DFT results

Crystal & Space group & Case & Functional & Remark & Result & measured \\
\hline
Pb₆SSe₃Te₂ & C2/m & - & GFN1-xTB (tight binding) & - & polycrystalline shear modulus in the Voigt-Reuss-Hill approximation 45.27 GPa; VRH-averaged elastic modulus E 117.2 GPa; Poisson's ratio (Voigt–Reuss–Hill average) 0.294 & - \\
Sr2CuO2ClBr & I4mm & - & DFT-PBEsol & without LO-TO splitting & highest Γ-point phonon frequency 512 cm⁻¹ & - \\
Ca₂In₂S₅ & P-3m1 & sheet, 2 layers & DFT (LDA) & - & CBM depth below vacuum 5.12 eV & - \\
Fr2NaFeCl6 & Fm-3m & - & DFT-PBEsol & without LO-TO splitting & highest Γ-point phonon frequency 278 cm⁻¹ & - \\
Cs₄HgP₂ & R-3m & - & DFT-r2SCAN & - & computed maximum gap around the Fermi energy 1.039 eV; computed occupied-unoccupied gap 1.039 eV & - \\
clinopyroxene MgGeO₃ & - & Pb replacing Mg (site 1 of 2), 12.5% Pb & DSH & - & computed maximum gap around the Fermi energy 4.646 eV; computed occupied-unoccupied gap 4.646 eV & undoped MgGeO3 (Pbca): optical gap 5.68 eV (polycrystal, 295 K, diffuse reflectance) \\
Al & - & (10-11) film, about 11 Å thick & BEEF-vdW & - & electronic density of states near the Fermi level (within about 0.2 eV) 0.485 states/eV per atom & - \\
Y₃Au₂Ag₃ & P31m & - & mBEEF & - & electronic density of states near the Fermi level (within about 0.4 eV) 0.594 states/eV per atom & - \\
LaScCu₄ (10-10) surface & P6/mmm & 11.0 Å film & rev-vdW-DF2 & doubtful: it includes the strain energy of another functional's geometry & γ_surf 1.45 J m⁻² & - \\
In₇GaSe₈ & R3m & sheet, 1 layer & HSE06+D3 & - & computed smallest direct gap 2.418 eV & - \\
YGeBi & Cmcm & - & DFT-PBEsol & - & minimum optical phonon frequency ω_min at the Γ point (imaginary modes negative) 58.11 cm⁻¹ & - \\
Ni₂Pt₂Al₅Si₃ & Fmm2 & - & DFT-r2SCAN & - & formation energy per atom -0.68 eV per atom & - \\